First-principles data

1. Zr3PtNiAgAl3 (P-6, no. 174): mBEEF V/N 17 Å^3/atom
2. VPO5 (P4/nmm), started as P4/nmm: PBEsol V/N 12 Å^3/atom [experiment: VPO5 (Pnma): volume = 11.87 Å³/atom (diffraction)]
3. Pd4CuIn5 (P3m1, no. 156): r²SCAN V/N 19 Å^3/atom
4. fcc Zr: PBEsol (remark: doubtful) V/N 22 Å^3/atom [experiment: Zr (Im-3m): volume = 23.72 Å³/atom (diffraction)]